Simulation summary

## NbS8W3 (Cm, no. 8), -1% uniaxial strain along [010]
DFT (LDA) results
DOS within ~0.4 eV of E_F: 0.309 states/eV per atom

## Ge2Bi2Te5 (Cm), +0.75% uniaxial strain along [100]
DFT-PBEsol results
E_strained − E_unstrained: 0.259 meV per atom
uniaxial stress (tension positive): 0.415 GPa

## Co3Cu2Ni3 (P-4m2, no. 115)
EAM (force field) results
isotropic shear modulus μ (Hill approximation): 72.03 GPa
Young's modulus (Voigt–Reuss–Hill average): 189.0 GPa
elastic constant C11: 219.6 GPa
elastic constant C12: 141.8 GPa
elastic constant C13: 141.4 GPa
elastic constant C33: 218.9 GPa

## CO4Sn (P4/nbm, no. 125)
SevenNet-l3i5 (machine-learned potential) results
formation enthalpy: -0.98 eV atom⁻¹

## magnesium chromite (I4_1/amd, no. 141), +1% biaxial strain in the (001) plane
DFT (r2SCAN) results
calculated E_g (direct): 2.425 eV
expt.: MgCr2O4 (Fd-3m): band gap = 3.1 eV (nanostructure)

## MgO3Zn2 (Imm2, no. 44)
DFT-PBEsol results
volume: 11.8 Å³/atom

## Ge5Si4Sn (I-4, no. 82), -0.5% uniaxial strain along [001]
PET-MAD-S 1.6 (machine-learned potential) results
volume: 22.6 Å³/atom

## Ir2Si (P63/mmc)
DFT (LDA) results
DOS within ~0.2 eV of E_F: 0.483 states/eV per atom

## CdZnSSe (P3m1), +2.4% biaxial strain in the (0001) plane
Stillinger-Weber (force field) results
lowest zone-centre optic mode frequency (negative when imaginary): 88.46 cm⁻¹

## Ga5Al3Se8 (P3m1), -1% biaxial strain in the (0001) plane
PBE+D3(BJ) results
calculated E_g (direct): 1.484 eV

## β-MnO2 (P42/mnm), -0.5% biaxial strain in the (001) plane
hybrid DFT (HSE06) results
net magnetization: 0.00 μB per atom

## Al6Fe2HoMn4 (Immm, no. 71)
DFT-PBE results
remark: 4f levels left out
calculated lowest unoccupied minus highest occupied band energy on the Brillouin-zone sampling grid (can exceed the band gap, 0 if smaller than 0.1 eV): 0.00 eV

## GaIn3P4 (Amm2, no. 38), +1.5% biaxial strain in the (001) plane
GLLB-SC results
calculated E_g: 1.23 eV
expt.: In0.75Ga0.25P (P63mc): band gap = 1.6 eV (nanostructure, 10 K, photoluminescence assigned to band-to-band emission)

## Ta2Nb2WC5 (R-3m), +2% biaxial strain in the (0001) plane
DFT-PBEsol results
unit-cell edge length a: 3.192 Å
lattice parameter c: 37.67 Å
ρ_calc: 11.87 g/cm³
average nearest-neighbor distance: 2.221 Å
smallest first-neighbour distance of niobium: 2.231 Å
maximum distance from Nb to its first-shell neighbors: 2.257 Å

## Al2TaNbO8 (C2/m), on the lattice of V2TaNbO8
MS2 results
calculated E_g (direct): 1.766 eV

## Al2GeV (P4/mmm, no. 123)
DFT-PBEsol results
DOS within ~0.2 eV of E_F: 0.612 states/eV per atom
average electron speed at the Fermi level: 3.936 10⁵ m/s
spin polarization ratio near the Fermi energy: 4.47 %
largest single-site spin moment (m_max): 1.117 μB